V2OF5 (C2) (-2.4% (001) biaxial strain) was studied in r2SCAN (remark: doubtful: the run may have ended in a false, metastable or unconverged electronic or spin state), where its electronic density of states near the Fermi level (within about 0.2 eV) equals 0.427 states/eV per atom and its ΔE vs. the undeformed cell equals 2.830 meV/atom.
Cr2VNb2N5 (P-1) (C2/m-type ordering) was studied in r2SCAN, where its electronic density of states near the Fermi level (within about 0.4 eV) equals 0.327 states/eV per atom, its spin polarization near EF equals 35.51 % and its maximum local spin moment equals 2.495 μB.
W2CrSe4Te2 (P3m1) (+1.5% (0001) biaxial strain) was studied in evGW@r2SCAN, where its computed band-gap energy equals 0.54 eV.
Within HISS, AgMnTiSe4 (Imma) is found to have a maximum local spin moment of 4.185 μB.
Within r2SCAN, Hf2Ir2Co2InSn (P-4m2) (in the Hf2Ir2Co2ZnIn lattice) is found to have a reflectivity R(λ = 589 nm) of 41.52 %, a refractive index at 589 nm of 4.306, an absorption index k at 589 nm of 1.140, a refractive index at 193 nm of 1.847 and an absorption index k at 193 nm of 2.499.
Within SevenNet-0 (machine-learned potential), Y2CuZn4Ga3 (P-4m2) (+2% biaxial strain in the (100) plane) is found to have a ΔE vs. the undeformed cell of 2.464 meV/atom and an average in-plane stress (σxx + σyy)/2 (tensile > 0) of 1.076 GPa.
Y6CoBiSb (P-6) (+3% (10-10) biaxial strain) was studied in OFR2 (remark: doubtful: the average over energy may be far from the value at the Fermi level itself, and can even change the other way), where its electronic density of states near the Fermi level (within about 0.2 eV) equals 1.276 states/eV per atom.
Within PET-OMat-S (machine-learned potential), Ca2Cu2Cr2TeS5 (Pm) is found to have a ΔHf of -0.91 eV/atom.
Rb2AgAuH6 (I4/mmm) was studied in r2SCAN, where its ΔHf equals -0.17 eV/atom.
LaPt2Zn2 (I4/mmm) was studied in vdW-DF2, where its average volume per atom equals 21.4 Å3/atom.
Within r2SCAN, B19 VPt (Pmma) (under uniaxial strain of +1.2% in the [100] direction) is found to have an average volume per atom of 14.1 Å3/atom. Measurements on unstrained VPt (P4/mmm) find a volume of 14.08 Å³/atom (diffraction).
Hf4Zn2In5 (P2/m) was studied in PBEsol, where its average volume per atom equals 19.9 Å3/atom.
CO2 (P4_2/mnm) (initially P42/mnm) was studied in AFQMC, where its cohesion energy equals 5.688 eV/atom.
Within r2SCAN0, Sb4SSe3Te2 (R3m) is found to have a computed lowest direct bandgap of 1.284 eV.
V3Cr3Ge2 (R32) was studied in r2SCAN-L (remark: doubtful: it includes the strain energy of another functional's geometry), where its ΔHf equals -0.23 eV/atom.
Within PBEsol, Ti6IrPt (Pm-3) is found to have an electronic density of states near the Fermi level (within about 0.2 eV) of 1.289 states/eV per atom.
Within mBEEF, K2NiF4-type Ca2GeO4 (I4/mmm) (under uniaxial strain of +1% in the [110] direction) is found to have an average volume per atom of 11.9 Å3/atom. When unstrained Ca2GeO4 (Pnma) is measured, the volume is 14.46 Å³/atom (295 K, diffraction).
Within r2SCAN, Cd2SSe (R-3m) (+3% shear strain between [1-100] and [11-20]) is found to have an average nearest-neighbor distance ⟨dNN⟩ of 2.745 Å, a shortest Se nearest-neighbour distance of 2.803 Å and a distance from selenium to the furthest atom in its first coordination sphere of 2.842 Å.
IF5 (Cmc21) (at 2 GPa) was studied in HSE06+D3, where its lattice parameter a equals 6.346 Å, its unit-cell parameter b equals 6.811 Å, its unit-cell edge length c equals 8.279 Å, its crystal density equals 4.119 g/cc, its average nearest-neighbor distance ⟨dNN⟩ equals 1.862 Å and its shortest I nearest-neighbour distance equals 1.814 Å. Measurements on IF5 (C2/c) at ambient pressure find a density of 3.75 g/cm³ (273 K).
Within LDA, TiMo3Se2Te6 (P3m1) is found to have an electronic density of states near the Fermi level (within about 0.4 eV) of 0.276 states/eV per atom.
Within r2SCAN, Y3Pt2Hg3 (P-62m) is found to have an electronic density of states near the Fermi level (within about 0.2 eV) of 0.584 states/eV per atom.
FePt2Pd (Pmmm) was studied in HSE06 (remark: without LO-TO splitting), where its maximum zone-center phonon frequency (no LO-TO splitting) equals 208 cm^-1.
Within rSCAN, CsCl-type ScRu is found to have an average volume per atom of 16.3 Å3/atom. When ScRu (Pm-3m) is measured, the volume is 16.43 Å³/atom (diffraction).
Ni7Al (Fm-3m) was studied in MEAM (force field) (remark: without LO-TO splitting), where its maximum zone-center phonon frequency (no LO-TO splitting) equals 406 cm^-1.